Benchmark for NdCl3·6H2O (P2/c)

### Volume
| source | value | notes |
|---|---|---|
| r2SCAN+rVV10 | 11.19 Å³/atom | calculated |
| expt. | 11.48 Å³/atom | 100 K, diffraction |

### Density
| source | value | notes |
|---|---|---|
| r2SCAN+rVV10 | 2.42 g/cm³ | calculated |
| expt. | 2.3 g/cm³ | 298 K |
| expt. | 2.32 g/cm³ | X-ray density |
| expt. | 2.282 g/cm³ | monoclinic |
| expt. | 2.331 g/cm³ | X-ray density |

### Formation energy
| source | value | notes |
|---|---|---|
| r2SCAN+rVV10 | -1.408 eV/atom | calculated |
| expt. | -2863 kJ/mol for NdCl3(H2O)6, or -1.349 eV/atom | formation enthalpy, monoclinic, 298 K |
| expt. | -2874.2 kJ/mol for NdCl3(H2O)6, or -1.354 eV/atom | formation enthalpy, 298.15 K, solution calorimetry |